Simulation summary

Formula & Symmetry & System & Functional & Remark & Theoretical smallest direct gap [eV] & expt. \\
\hline
ZrO2 & P42/nmc & +3% uniaxial strain along [110] & PBE0@PBE & - & 6.628 & ZrO2 (tetragonal, P42/nmc): smallest direct gap 5.87 eV (film, nanostructure, 5 nm layers in Al2O3 nanolaminate, Al2O3 absorption subtracted, optical transmission and reflection) \\
ordered Mg$_{0.5}$Cd$_{0.25}$Zn$_{0.25}$S & C2/m, No. 12 & - & HSE06@PBE & - & 2.301 & - \\
Mg$_3$Cd$_4$SeTe$_6$ & Cm, No. 8 & (001)-plane biaxial strain: +1% & HSE06@PBE & - & 2.013 & - \\
ordered Sn$_{0.25}$Si$_{0.75}$ & P2/m, No. 10 & - & HSE06@PBE & - & 0.781 & - \\
B$_4$PAsSb$_2$ & Pm, No. 6 & - & MS2 & - & 0.820 & - \\
cubic SrZrO$_3$ & - & - & r2SCAN & - & 4.198 & - \\
LiF & Fm$\bar{3}$m, No. 225 & pressurized to 2.5 GPa & PBE0@PBE & - & 12.77 & LiF (Fm-3m) at ambient pressure: band gap 13.7 eV (single crystal, direct) \\
wurtzite InP & - & - & HSE06@PBE & - & 1.311 & InP (P63mc): band gap 1.42 eV (nanostructure, 300 K, photoluminescence) \\
tetragonal RbH$_2$PO$_4$ & - & - & HSE06@PBE & - & 7.087 & - \\
Li$_2$ZrWO$_6$ & P4/m, No. 83 & - & HSE06 & - & 3.586 & - \\
La$_2$CdTe$_4$ & I$\bar{4}$2d, No. 122 & - & PBE & - & 0.513 & - \\
TiSn$_2$S$_3$Se$_3$ & - & free-standing 2D crystal & r2SCAN & - & 0.887 & - \\
YInN$_2$ & C2/m, No. 12 & - & PBE & - & 0.480 & - \\
ordered Sn$_{0.25}$Ge$_{0.25}$Si$_{0.5}$O$_2$ & Pm, No. 6 & (001)-plane biaxial strain: +0.75% & LDA & - & 2.016 & - \\
Na3AsP2H18 & P-3m1 & - & r2SCAN+D3(BJ) & - & 0.959 & - \\
TiMoSTe$_3$ & P3m1, No. 156 & - & GW (G₀W₀@PBE) & doubtful: the step to a band edge, which was taken from another method's bands, may not hold here & 0.815 & - \\
Ga$_2$O$_3$ & C2/c, No. 15 & - & PBE0@PBE & - & 5.113 & Ga2O3 (β, C2/m): smallest direct gap 4.9 eV (ARPES) \\
Cs$_2$HfF$_6$ & Fm$\bar{3}$m, No. 225 & pressurized to 5 GPa & HSE06@PBE & - & 10.24 & - \\
ordered Zn$_{0.875}$Hg$_{0.125}$S & P3m1, No. 156 & - & HSE06@PBE & - & 2.627 & - \\
ordered W$_{0.25}$Mo$_{0.75}$S$_2$ & Pmm2, No. 25 & - & HSE06@PBE & - & 1.958 & - \\
ordered AlP$_{0.75}$As$_{0.25}$ & Amm2, No. 38 & (001)-plane biaxial strain: +2% & LDA & - & 1.200 & - \\
cubic perovskite YAlO3 & Pm-3m & at 2.5 GPa & PBE0@PBE & - & 6.101 & - \\
GaAl$_2$Sb$_3$ & I$\bar{4}$m2, No. 119 & - & PBE & - & 0.766 & - \\
ordered HTa$_{0.5}$Nb$_{0.5}$O$_3$ & R3, No. 146 & - & HSE06@PBE & - & 4.770 & - \\
C$_2$Si & P3m1, No. 156 & (0001)-plane biaxial strain: -3.6% & PBEsol & - & 2.660 & - \\
Ta$_2$O$_5$ & Cmmm, No. 65 & +2% biaxial strain in (100), no Poisson relaxation & PBEsol & - & 2.608 & unstrained Ta2O5 (Amm2): band gap 4.0 eV (powder, diffuse reflectance) \\
TaNbSe$_5$ & Pmn2$_1$, No. 31 & - & RPBE & - & 0.693 & - \\
Hf$_2$Si$_2$SO$_7$ & Cm, No. 8 & - & r2SCAN & - & 4.237 & - \\
La$_2$YScO$_6$ & Pm, No. 6 & - & HSE03 & - & 4.715 & - \\
Mg$_5$HgSTe$_5$ & Cm, No. 8 & - & PBE0@PBE & - & 2.965 & - \\
ZnAl$_2$SnO$_6$ & P$\bar{3}$m1, No. 164 & +2% biaxial strain in (0001), no Poisson relaxation & B3LYP & - & 0.330 & - \\
Al$_2$SiO$_5$ & Pnnm, No. 58 & - & HSE06@PBE & - & 6.668 & band gap 9.2 eV (andalusite, 300 K, normal-incidence specular reflectance) \\